When substitutional Ga on the Pt site in Pt₂NiAl₃ (No. 115) (1/8 substitution) is calculated with HSE12s, the average DOS within approximately ±0.4 eV of the Fermi level is 0.379 states/eV per atom.

We ran vdW-DF-cx on substitutional Si on the Pt site in Cr3Si-type Nb₃Pt (1/8 substitution) and found that its average DOS within approximately ±0.4 eV of the Fermi level is 0.980 states/eV per atom.

We ran r2SCAN+D3(BJ) on Na3N (Pm-3m) and found that its average DOS within approximately ±0.4 eV of the Fermi level is 0.646 states/eV per atom.

When a neutral Ti vacancy (site 1 of 2) in HfZrTiN₃ (No. 10) (24-site supercell) is calculated with DFT (PBEsol), the average DOS within approximately ±0.4 eV of the Fermi level is 0.301 states/eV per atom.

When a neutral Ta-on-Al antisite (next to 6 Al and 6 Ta) in TiTaAlC (P-6m2) (32-atom cell) is calculated with SG4, the average DOS within approximately ±0.4 eV of the Fermi level is 0.416 states/eV per atom.

When Sc₃Hf₂NbN₆ (No. 12) is calculated with r2SCAN meta-GGA, the average DOS within approximately ±0.4 eV of the Fermi level is 0.293 states/eV per atom.

When hexagonal MnCoGe (P63/mmc) is calculated with r2SCAN+rVV10, the average DOS within approximately ±0.4 eV of the Fermi level is 0.468 states/eV per atom, the spin polarization near E_F is -7.99 % and the largest single-site spin moment (m_max) is 3.654 μ_B. In experiments on it, the ordered moment is 2.4 μB (hexagonal Ni2In-type, for Mn, NMR).

We ran optB88-vdW on a neutral Zn vacancy (site 1 of 2) in HfTiIr₂Co₂Zn₂ (No. 115) (32-site supercell) (remark: doubtful: the average over energy may be far from the value at the Fermi level itself, and can even change the other way) and found that its average DOS within approximately ±0.4 eV of the Fermi level is 0.455 states/eV per atom.